Simulation summary

compound  space group  system  functional  result  expt.
Sr2Mg(BO3)2  C2/m  -  r2SCAN  calculated min. direct gap 5.57 eV  optical gap 7.21 eV (single crystal, UV cut-off edge in transmission)
cadmium-doped GaSe with a dopant concentration of 10^17.2 cm⁻³, grown at 700 °C and anion share 0.9  -  -  Ours   (r2SCAN)  common logarithm of the number of holes per cubic centimeter 16.89; log10 of the compensating charge concentration in cm⁻³ 12.81; log₁₀ of the solubility C_sol in cm⁻³ 17.44; thermodynamic supersaturation -0.0828 eV  -
GaS:Zn,O with 25% GaSe ([Zn] = 10^16.6 cm⁻³, [O] = 10^16 cm⁻³, growth temperature 575 °C, anion share 1)  -  -  Ours   (r2SCAN)  common logarithm of the number of holes per cubic centimeter 15.10; log10 of the compensating charge concentration in cm⁻³ 12.22; thermodynamic supersaturation 0.114 eV  -
O3c vacancy with one Sr neighbor in HfO2 under Δμ(O) = −2 eV  -  -  VASP (PBEsol, Makov-Payne)  effective U 0.812 eV; binding energy (BE) 1.79 eV  -
IrOs  Pmma, No. 51  (0 1 1) surface plane  r2SCAN  surface energy 3.12 J/m^2  -
ZrCaTe  I4/mmm, No. 139  (0 0 1) surface plane  r2SCAN+rVV10  vacuum work function 2.23 eV  -
Zn2As2S  P2221, No. 17  -  r2SCAN+rVV10  atomic volume 22.2 Å³/atom  -
zircon-type tantalum borate  -  -  r2SCAN  density ρ 8.00 g/cm^3; energy relative to the most stable decomposition products -64 meV/atom; cohesive energy of the solid 7.14 eV atom⁻¹  density 7.86 g/cm³ (behierite)
Cu4SrBa  P6/mmm, No. 191  (10-12) surface plane  r2SCAN  surface energy 0.64 J/m^2  -
LaLiSb2  P4/nmm, No. 129  -  r2SCAN+rVV10  atomic volume 26.6 Å³/atom  -
PdSr2As2  Immm, No. 71  (2 1 1) surface plane  r2SCAN  vacuum work function 3.37 eV  -
HO–Si(O)(O)–Si–NH2 surface dimer under +1% strain  -  -  PBE  strain plus steric repulsion energy 0.48 eV per dimer  -
Nb4Ti2O2N5  P-3m1, No. 164  (0001) surface plane  r2SCAN  vacuum work function 5.14 eV  -
AcS  P63/mmc, No. 194  (10-11) surface plane  r2SCAN+rVV10  vacuum work function 3.17 eV  -
NiZrH  Cmcm, No. 63  (1 3 0) surface plane, nonmagnetic calculation  r2SCAN+rVV10  vacuum work function 4.04 eV  -
K3SbI  C2/m, No. 12  -  r2SCAN+rVV10  net magnetic moment μ 0.00 μB/atom  -